First-principles data

trigonal Sc4MoSnB8Sb (space group P3m1) by r²SCAN => mean atomic volume 12.4 Å3/atom
SrHPO4 (space group P-1) by HSE => mean atomic volume 12.1 Å3/atom
Ti11Mo10Al59 (space group C2/m) by r²SCAN => mean atomic volume 15.3 Å3/atom
trigonal TlTi2TaS6 (space group P-31m) by r²SCAN => mean atomic volume 24.1 Å3/atom
hexagonal TiNb6Se13 (space group P6_3/m) by r2SCAN+rVV10 => mean atomic volume 21.5 Å3/atom
inverse perovskite La3InO by r2SCAN+rVV10 => mean atomic volume 25.9 Å3/atom
Ra5N3 (space group R-3m) by r2SCAN+rVV10 => mean atomic volume 34.0 Å3/atom
Yb2HfTa2C5 (space group P2/m) by r²SCAN => mean atomic volume 12.8 Å3/atom
orthorhombic chrome carbide (space group Pnma) by r²SCAN => mean atomic volume 8.9 Å3/atom [lab value: volume = 9.02 Å³/atom (diffraction)]
cubic K6MgSi8 (space group Pa-3) by HSE => mean atomic volume 34.0 Å3/atom
Li8Co7IrC32O32 (space group P-43m) by r²SCAN => mean atomic volume 17.4 Å3/atom
monoclinic Ca2Si3O8 (space group P2_1/c) by HSE => mean atomic volume 16.5 Å3/atom
monoclinic Li3CaLuSiN4 (space group P2_1/m) by r²SCAN => mean atomic volume 10.8 Å3/atom
orthorhombic TaNiSb2 (space group Pnma) by r²SCAN => mean atomic volume 18.8 Å3/atom
TiNbB4 (space group P6/mmm) by r²SCAN => mean atomic volume 8.9 Å3/atom
tetragonal Ir2ZnB2 (space group I4/mmm) by revTPSS => mean atomic volume 10.9 Å3/atom [lab value: volume = 11.08 Å³/atom (diffraction)]
tetragonal Ti2Zn5Al (space group I4/mmm) by r²SCAN => mean atomic volume 14.7 Å3/atom
orthorhombic Ti9Ru15Ge8 (space group Amm2) by r²SCAN => mean atomic volume 13.9 Å3/atom
inverse perovskite Ba3PbO (space group Pm-3m) by r2SCAN+rVV10 => mean atomic volume 32.4 Å3/atom [lab value: volume = 32.54 Å³/atom (diffraction)]
rhombohedral Zr2AsTe2 (space group R-3m) by r²SCAN => mean atomic volume 27.1 Å3/atom
monoclinic RbSi2P3 (space group C2/c) by r²SCAN => mean atomic volume 23.5 Å3/atom
LiTaMo3S8 (space group P63/mmc) by r²SCAN => mean atomic volume 18.4 Å3/atom
tetragonal NaCuBeSnS4 (space group I-4) by r2SCANh => mean atomic volume 20.5 Å3/atom
triclinic Li2Mo3S4 (space group P1) by r2SCANh => mean atomic volume 16.4 Å3/atom
hexagonal CsZr2Au3Ga3 (space group P-6m2), no spin by r2SCAN+rVV10 => mean atomic volume 22.9 Å3/atom
cubic LiPa3O8 (space group Pm-3m) by r²SCAN => mean atomic volume 12.6 Å3/atom
Pt2Br3F5 (space group P-1) by rev-vdW-DF2 => mean atomic volume 18.8 Å3/atom
Sr3BiCuTi3O12 (space group Cc) by r²SCAN => mean atomic volume 11.9 Å3/atom
Rb3(SH)2(SeH) (space group P21/m) by r2SCAN+rVV10 => mean atomic volume 26.4 Å3/atom
orthorhombic NiPt2AgAu (space group Cmmm) by r2SCAN+rVV10 => mean atomic volume 15.0 Å3/atom
monoclinic HfNb3Se2 (space group P2_1/m) by r2SCAN+rVV10 => mean atomic volume 19.3 Å3/atom
rhombohedral BiSiTe3 (space group R-3) by r2SCAN+rVV10 => mean atomic volume 33.6 Å3/atom